Calculations on Rh (metallic rhodium) with r2SCAN meta-GGA yield an average volume per atom of 13.8 Å^3/atom. When it is measured, the volume is 13.75 Å³/atom (diffraction).